Simulation summary

Crystal & Symmetry & Case & Functional & Remark & Result & observed \\
\hline
Ti3Pt3Ge2Pb & I-4m2 & - & HSE06 hybrid DFT & - & computed direct gap E$_g$,dir 1.456 eV & - \\
LaNdPt$_6$Rh$_4$ & Immm & - & DFT (PBEsol) & - & net spin moment 0.2 Bohr magnetons per atom & - \\
As$_2$Ba$_4$BrI & R$\bar{3}$m & - & r2SCAN0+SOC & - & computed direct gap E$_g$,dir 2.641 eV & - \\
BBaFO$_3$Zn & P$\bar{6}$ & (11$\bar{2}$0) plane strained biaxially by +1% & PET-MAD-S 1.6 (machine-learned potential) & - & cell volume per atom 14 Å^3/atom & unstrained BBaFO3Zn (P-6): volume 13.59 Å³/atom (diffraction) \\
zinc hexafluorosilicate & Fm$\bar{3}$m & - & SCAN+rVV10 & - & formation energy -3.1 eV per atom & - \\
InAl4P4Sb & R3m & - & DFT (PBEsol) & without LO-TO splitting & top zone-centre optical mode 454 cm⁻¹ & - \\
Al$_4$Co$_2$Fe & I4/mmm & - & r2SCAN meta-GGA & doubtful & computed band gap 0.0 eV & - \\
Pb$_5$S$_6$Zn & P$\bar{3}$m1 & - & r2SCAN meta-GGA & - & direction-averaged hole mass m$_h$ (harmonic mean) 0.176 m_0 & - \\